DFT results

tetragonal LaC2 (I4/mmm)
functional: GGA-PBE
density of electronic states g(E) within roughly 0.2 eV on either side of the Fermi level: 0.343 states/eV per atom
mean Fermi speed: 7.145 10⁵ m/s

ZnO
functional: WC
directionally averaged hole effective mass (harmonic mean): 0.455 m₀
expt.: hole mass 0.59 m_e (wurtzite)

Ta (Im-3m), +3% biaxial strain in the (001) plane
functional: optB88-vdW
density of electronic states g(E) within roughly 0.2 eV on either side of the Fermi level: 1.447 states/eV per atom
mean Fermi speed: 5.440 10⁵ m/s
direction-averaged Drude plasma frequency: 8.639 eV
ab-plane unscreened plasma frequency: 8.345 eV
Drude plasma energy ħω_p along the c axis: 9.198 eV
bulk resistivity × MFP, directional mean: 4.296 10⁻¹⁶ Ω m²
expt.: unstrained Ta (Im-3m): plasma energy 7.2 eV (295 K, Drude fit), plasma energy 6.2 eV

NbW$_{2}$ (P$\bar{3}$m1, no. 164)
functional: GGA-PBEsol
crystal density: 15.76 g/cm3
average distance from each atom to its closest neighbor: 2.756 Å
cell length a: 4.508 Å
c-axis lattice parameter: 2.757 Å
avg. NN distance at the W site (8 neighbors): 2.759 Å